With PBE0, we obtain for A15 Nb3Sn a Debye temperature of 119 K. Experiment gives Nb3Sn (Pm-3n) a Debye temperature of 228 K (calorimetric).
Calculations on Cs2HgSn3Se8 (space group P212121, no. 19) with vdW-DF2 yield a lattice constant a of 8.281 Å, a lattice constant b of 13.259 Å and a lattice constant c of 19.408 Å. In the lab, it shows a = 7.92, b = 12.666, c = 18.538 Å (293 K, diffraction, on the paper's own axes).
With optB86b-vdW, we obtain for Na2Ti2As2O (space group I4/mmm, no. 139) a spin moment of Ti of 0.07 μB.
Calculations on IrSe2 (space group Pnma) with r2SCAN meta-GGA yield a cohesive energy of 4.47 eV per atom.
With HSE06+D3, we obtain for Na2SiO3 (space group Cmc21) a theoretical band gap of 5.93 eV.
With PBE+D3, we obtain for Ce15B8N25 (space group R-3c) a volume of 12.2 Å³ per atom. In experiments on it, the volume is 13.38 Å³/atom (diffraction).
Calculations on CaMgSi (space group Pnma, no. 62) with OFR2 yield a longitudinal speed of sound of 7.04 km/s, a transverse speed of sound of 4.38 km/s and a Debye temperature of 509 K.
Calculations on epsilon-FeSi with DFT (PBE) yield an elastic constant C33 of 384 GPa, an elastic constant C44 of 155 GPa and an elastic constant C66 of 155 GPa. When it is measured, the C44 is 125.2 GPa (single crystal, 300 K).
Calculations on MgZn2-type HfMn2 with B3LYP yield a volume of 17.6 Å³ per atom. In experiments on it, the volume is 14.79 Å³/atom (diffraction).
With B3LYP, we obtain for α-TeO2 (space group P41212) a theoretical band gap of 4.38 eV. In experiments on it, the optical gap is 3.75 eV (α).
With PBEsol with its own U and V, we obtain for GdFe3(BO3)4 (space group R32) (on the r2SCAN+U structure) a spin moment of Gd of 6.84 μB.
With revPBE, we obtain for SiI4 (space group Pa-3) (remark: it relaxed far from the starting structure) an energy of formation of -0.44 eV per atom. In experiments on it, the formation enthalpy is -45.3 kcal/mol (298 K).
With PBE0, we obtain for spinel ZnFe2O4 (remark: without LO-TO splitting) a top optical phonon of 681 cm⁻¹. Experiment gives ZnFe2O4 (Fd-3m) a highest zone-centre phonon of 647 cm⁻¹ (spinel, 300 K, Raman spectroscopy).
Calculations on Ba2CuTeO6 (space group C2/m, no. 12) with r2SCANh yield a theoretical least direct gap of 2.72 eV.
With DFT (PBE), we obtain for rock-salt RbF (space group Fm-3m, no. 225) a longitudinal speed of sound of 3.39 km/s, a transverse speed of sound of 1.89 km/s and a Debye temperature of 217 K. As measured, it has a longitudinal speed of sound of 3.416 km/s (rock salt, 295 K, Hill average of single-crystal constants, ultrasonic pulse), a transverse speed of sound of 1.828 km/s (rock salt, 295 K, Hill average of single-crystal constants, ultrasonic pulse) and a Debye temperature of 228 K.
Calculations on rock-salt HfN with r2SCAN+D4 yield an energy of formation of -1.95 eV per atom. In the lab, HfN (Fm-3m) shows a formation enthalpy of -373.6 kJ/mol (298.15 K).
Calculations on double perovskite Ca2AlNbO6 with HSE06 hybrid DFT yield a volume of 11.0 Å³ per atom.
With r2SCAN meta-GGA, we obtain for MnP-type NiSi (space group Pnma) a bulk modulus of 181 GPa. In experiments on it, the bulk modulus is 165 GPa (powder, 300 K, synchrotron X-ray diffraction in a diamond anvil cell).
Calculations on half-Heusler TiNiSn (space group F-43m, no. 216) with rVV10 yield an energy of formation of -0.48 eV per atom.
With r2SCAN+D4, we obtain for BaNd2ZnO5 (space group I4/mcm, no. 140) a static permittivity of 23.6. When BaNd2ZnO5 (I4/mcm) is measured, the static permittivity is 22.6 (ceramic, microwave frequency).
With rev-vdW-DF2, we obtain for Li2CdGeS4 (space group Pmn21, no. 31) a theoretical band gap of 2.21 eV. Experiment gives Li2CdGeS4 (Pmn21) a band gap of 3.1 eV.
With DFT-LDA, we obtain for C14 Laves phase NbFe2 a volume of 12.0 Å³ per atom.
Calculations on stibnite Sb2S3 with DFT-LDA (remark: of the electrons alone, at long wavelengths) yield a refractive index of 4.07 and a birefringence of 0.863. When Sb2S3 (Pnma) is measured, the refractive index is 4.49 (stibnite, single crystal, at 589 nm, smaller of two measured principal indices) and the size of the birefringence is 0.61 (stibnite, single crystal, at 610 nm, difference of two measured principal indices).
With SCAN, we obtain for Cs2Hg3I8 (space group Cm, no. 8) a volume of 46.8 Å³ per atom. In the lab, it shows a volume of 45.23 Å³/atom (294 K, diffraction).
Calculations on wurtzite ZnS (space group P63mc) with HSE06 hybrid DFT yield a bulk modulus of 75 GPa. When it is measured, the bulk modulus is 80 GPa (energy-dispersive x-ray diffraction in a diamond anvil cell).
With r2SCAN+D3, we obtain for CeN (space group Fm-3m) a lattice constant a of 5.057 Å. In experiments on it, a = 5.023 Å (NaCl type).
Calculations on K3B6O10Br (space group R3m) with r2SCAN0 yield a theoretical least direct gap of 7.77 eV.
With r2SCAN meta-GGA, we obtain for La5Ge3 (space group P63/mcm) a lattice constant a of 9.028 Å and a lattice constant c of 6.955 Å. Measurements on it find a = 8.946, c = 6.893 Å (polycrystal, powder X-ray diffraction).
With rVV10, we obtain for olivine Co2SiO4 (remark: in its own antiferromagnetic order) a net moment of 0.00 μB per atom.
Calculations on cubic perovskite BaTiO3 with r2SCAN+D3 yield a lattice constant a of 3.982 Å. As measured, it has a = 4 Å (cubic perovskite).
With DFT-LDA, we obtain for α-Na2B4O7 (space group P-1) an energy of formation of -2.63 eV per atom. As measured, it has a formation enthalpy of -786.4 kcal/mol, or -2.623 eV/atom (β, triclinic).
With r2SCAN0, we obtain for BaIrO3 (space group Pm-3m) a volume of 12.8 Å³ per atom. Measurements on it find a volume of 13.79 Å³/atom (diffraction).